La₃RuZn₂ (space group P4/mmm) by BEEF-vdW (remark: without LO-TO splitting) => highest phonon wavenumber at q = 0 (without LO–TO splitting) 137 cm-1
PtPd₄Bi (space group C2/m) by PBEsol => computed E_gap 0.00 eV
Sr₂MgSe₃ (space group Immm) by WC => electron effective mass 0.19 m0
PtPd (space group I4₁/amd) by r2SCAN => ΔE_f -0.03 eV/atom
tetragonal KN3 (space group I4/mcm) by r2SCAN+D3(BJ) => volume per atom 15.9 Å3/atom [experimental value: volume = 16.62 Å³/atom (diffraction)]
hexagonal delafossite ScCuO₂, under an applied pressure of 5 GPa by WC => computed E_gap 2.30 eV [experimental value: ScCuO2 (phase not stated) at ambient pressure: band gap = 3.5 eV]
Ta2WMo (space group Fm-3m) by HSE06 (remark: without LO-TO splitting) => highest phonon wavenumber at q = 0 (without LO–TO splitting) 226 cm-1
SrSbAsO₆ (space group P312) by PBEsol => wavenumber of the lowest-lying optical phonon at the Brillouin zone centre (negative if imaginary) 126.5 cm-1, ⟨ε_∞⟩ 3.525, static refractive index n(0) averaged over directions 1.877, optical birefringence (extraordinary minus ordinary) -0.190
LaZrNbO6 (space group P312) by HLE17 => computed minimum direct band gap 2.881 eV
Mo₄RuAlN₂ (space group P6̄m2), in the unit cell of Ti₄RuAlN₂ by r2SCAN => electronic density of states near the Fermi level (within about 0.2 eV) 0.862 states/eV per atom
Ta₂W₂Mo (space group C2/m) by EAM (force field) => volume per atom 16.6 Å3/atom
Hg₂ZnSeTe₂ (space group Imm2), [100] axis strained uniaxially by -3.6% by SOGGA11 => volume per atom 33.2 Å3/atom
TiPdCuIn (space group F-43m) by PBEsol => ΔE_f -0.39 eV/atom
Ge₅Si₃ (space group R3m), [112̄0] axis strained uniaxially by -1.2% by PET-OMAD-S (machine-learned potential) (remark: without LO-TO splitting) => highest phonon wavenumber at q = 0 (without LO–TO splitting) 400 cm-1
alpha-SnS, -1.5% isotropic strain within the (001) plane by SCAN+rVV10 => computed minimum direct band gap 1.263 eV [experimental value: unstrained SnS (orthorhombic layered Pmcn, Pnma): smallest direct gap = 1.29 eV (300 K, polarised photoluminescence)]
Y₂CuGa (space group Fm3̄m) by HSE06 => electronic density of states near the Fermi level (within about 0.2 eV) 0.511 states/eV per atom, Fermi velocity averaged over the Fermi surface 3.763 10⁵ m/s, VRH shear modulus G 42.29 GPa, Hill-averaged Young's modulus 105.5 GPa, second-order elastic constant C11 117.5 GPa, second-order elastic constant C12 45.92 GPa
Sc₃InN₄ (space group Pm3̄m) by PET-OMat-S (machine-learned potential) => volume per atom 11.9 Å3/atom
YCoAl₂ (space group Cmcm) by r2SCAN => volume per atom 17.6 Å3/atom
RbKNaTaSe4 (space group I-4) by MACE-MPA-0 (machine-learned potential) => ΔE_f -1.09 eV/atom
Be₃ZnSe₄ (space group P4̄3m), under an applied pressure of 4 GPa by GFN1-xTB (tight binding) => volume per atom 17.8 Å3/atom
HfZrO (space group P3m1) by r2SCAN (remark: without LO-TO splitting) => highest phonon wavenumber at q = 0 (without LO–TO splitting) 413 cm-1
ZnSiN₂ (space group P3m1), under an applied pressure of 12 GPa by r2SCAN0 => computed minimum direct band gap 3.404 eV
ZrPt₂In (space group Pmmm) by r2SCAN => volume per atom 18.5 Å3/atom
SnPtS₃Te (space group P3m1) by r2SCAN+D3(BJ) => volume per atom 22.9 Å3/atom
PbZn₃TeSeS₂ (space group Pm) by HSE06 => computed E_gap 1.81 eV
Li₄Al₃ (space group Immm) by PET-OMat-S (machine-learned potential) (remark: without LO-TO splitting) => highest phonon wavenumber at q = 0 (without LO–TO splitting) 373 cm-1
MgPd₃Au₂ (space group P3̄m1), in the unit cell of MgPd₃Cu₂ by PBEsol => computed E_gap 0.00 eV
WRh₂ (space group Cmcm) by PBEsol => electronic density of states near the Fermi level (within about 0.2 eV) 0.823 states/eV per atom, VRH shear modulus G 156.6 GPa, Hill-averaged Young's modulus 403.6 GPa, direction-averaged ω_p 4.701 eV, directionally averaged resistivity–mean free path product 9.310 10⁻¹⁶ Ω m², VRH Poisson's ratio 0.289
Hf3NbAl2 (space group P-3m1) by PBEsol (remark: without LO-TO splitting) => highest phonon wavenumber at q = 0 (without LO–TO splitting) 315 cm-1
Ga2TaNbO8 (space group P2) by HSEsol+SOC (remark: doubtful) => reciprocal of the direction-averaged inverse hole effective mass 1.429 m0
B₂Se₃ (space group Cmc2₁) by PBEsol (remark: without LO-TO splitting) => highest phonon wavenumber at q = 0 (without LO–TO splitting) 630 cm-1
La2PbSnO6 (space group R-3) by PBEsol => compression modulus 93 GPa